BLYP run on xenotime thulium phosphate (remark: the highest of several in any direction) finished: ωLO(Γ) = 1122 cm-1
r2SCAN+rVV10 run on orthorhombic Fe7C3 (space group #62) finished: ΔHf = 0.2 eV atom⁻¹
r2SCAN+U run on franklinite (zinc ferrite) (remark: in its own antiferromagnetic order) finished: net magnetic moment μ = 0.0 Bohr magnetons per atom
PET-OMat (a learned potential that was trained on PBE), at its own relaxed structure and not DFT's run on wurtzite GaN (space group P63mc) finished: ΔHf = -0.5 eV atom⁻¹; vs experimental value: formation enthalpy -160 kJ/mol (298 K, thermochemical tables)
B3LYP run on RbInS2 (space group C2/c) finished: cell volume per atom = 32 A^3/atom; vs experimental value: volume 29.33 Å³/atom (diffraction)
LAK run on zinc blende boron phosphide (space group #216) finished: elastic stiffness constant C33 = 369 GPa, elastic stiffness constant C44 = 204 GPa, elastic stiffness constant C66 = 204 GPa; vs experimental value: C44 160 GPa (zincblende, 298 K, Brillouin scattering)
optB88-vdW run on tungsten tetrachloride (space group #12) finished: W spin magnetic moment ms = 0.00 μB
G₀W₀@r2SCAN run on zinc-blende GaSb (space group F-43m), on the r2SCAN+rVV10 structure finished: calculated energy band gap = 0.9 eV; vs experimental value: band gap 0.7 eV (zincblende, 300 K)
SCAN run on huntite-type YAB finished: ΔHf = -3.1 eV atom⁻¹
HSEsol run on perovskite praseodymium scandate (remark: 4f levels left out) finished: calculated smallest direct band-gap energy Eg,dir = 6.10 eV; vs experimental value: band gap 4.74 eV
vdW-DF-cx run on Ba6BiB3S12 (space group #14) finished: lattice parameter a = 12.795 Å, lattice parameter b = 20.982 Å, unit cell dimension c = 8.254 Å, unit-cell angle β = 101.33 °
r2SCAN+D4 run on clinopyroxene LiCrGe2O6 (space group #14) finished: lattice parameter a = 9.515 Å, lattice parameter b = 8.694 Å, unit cell dimension c = 5.315 Å, unit-cell angle β = 103.02 °; vs experimental value: a = 9.792, b = 8.715, c = 5.335 Å (monoclinic pyroxene, low-temperature, 2 K, neutron powder diffraction, on the paper's own axes)
HSEsol run on Rb2AgVS4 (space group Fddd) finished: calculated smallest direct band-gap energy Eg,dir = 2.51 eV
HSE06+D3, Reuss's bound, as under hydrostatic pressure run on Cd2SiO4 (space group Fddd) finished: K0 = 126 GPa; vs experimental value: bulk modulus 119.5 GPa (thenardite structure, high-pressure structure refinement)
r2SCAN+rVV10 run on gamma-indium monoselenide (space group #160) finished: lattice parameter a = 4.019 Å, unit cell dimension c = 25.252 Å; vs experimental value: a = 4.002, c = 24.961 Å (gamma polytype, rhombohedral, X-ray diffraction)
DFT-LDA run on CaMg2Bi2 (space group P-3m1) finished: cell volume per atom = 28 A^3/atom; vs experimental value: volume 29.76 Å³/atom (diffraction)
DFT (r2SCAN) run on TbMnO3 (space group Pnma) (remark: 4f moments left out) finished: Mn spin magnetic moment ms = 3.23 μB; vs experimental value: ordered moment 3.95 μB (for Mn, the largest moment in an elliptical cycloid, at 12 K, by neutron diffraction, on a powder)
B3LYP run on RbAg2SbS4 (space group #154) finished: lattice parameter a = 6.840 Å, unit cell dimension c = 17.208 Å; vs experimental value: a = 6.63, c = 16.7 Å (diffraction)
vdW-DF-cx run on YAG (YAG) (space group #230) finished: cell volume per atom = 11 A^3/atom; vs experimental value: volume 10.80 Å³/atom (293 K, diffraction)
B3LYP run on berthierite (FeSb2S4) (space group #62) finished: calculated smallest direct band-gap energy Eg,dir = 2.46 eV
HSE06+D3 run on B2 ZrRu finished: lattice parameter a = 3.205 Å; vs experimental value: a = 3.25 Å (CsCl type)
DD-RSH-CAM with spin-orbit coupling run on chalcopyrite copper gallium diselenide (space group #122), single point on the r2SCAN geometry finished: calculated smallest direct band-gap energy Eg,dir = 1.80 eV; vs experimental value: band gap 1.7 eV (chalcopyrite)
rVV10 run on C15 HfCo2 (space group Fd-3m) finished: Hf spin magnetic moment ms = 0.00 μB, Co spin magnetic moment ms = 0.00 μB
vdW-DF-cx run on ferberite (iron tungstate) (space group #13) finished: ΔHf = -1.9 eV atom⁻¹; vs experimental value: formation enthalpy -276 kcal/mol (298 K)